Calculated properties

crystal & space group & case & theory & remark & atomic volume [Å³ per atom] & observed \\
\hline
SrMg6Al2 & P4/mmm, no. 123 & +0.75% biaxial strain in the (001) plane & rSCAN & - & 24.4 & - \\
MgMnRu2 & R-3m, no. 166 & - & CHGNet 0.3.0 (machine-learned potential) & - & 13.9 & - \\
ludlockite PbFe4As10O22 & - & - & r2SCAN+rVV10 & not the ground state & 14.7 & volume 15.02 Å³/atom (diffraction) \\
Ba2RuPbS6 & P4/mmm & - & MACE-MPA-0 (machine-learned potential) & - & 25.9 & - \\
CuAgCdSiSe2Te2 & C2, no. 5 & - & r²SCAN & - & 26.8 & - \\
TaPt2Se4Te2 & Cm, no. 8 & - & rev-vdW-DF2 & - & 23.5 & - \\
SrMg2Hg2 & I4/mmm, no. 139 & +1.6% biaxial strain in the (100) plane & HISS & - & 27.5 & - \\
Ti3SiGe & Cmcm & - & r²SCAN & - & 16.6 & - \\
CsRbHgTe & F-43m, no. 216 & - & PBEsol & - & 40.5 & - \\
Ta5Cr4 & I4/mmm & - & PET-OMat-S (machine-learned potential) & - & 15.3 & - \\
C2H4O2SSe & Pc, no. 7 & -3% uniaxial strain along [010] & r2SCAN+D3(BJ) & - & 11.3 & unstrained C2H4O2SSe (Pc): volume 11.87 Å³/atom (173 K, diffraction) \\
ZrNbZn6 & Cmmm, no. 65 & Cmmm order & r²SCAN & - & 15.6 & - \\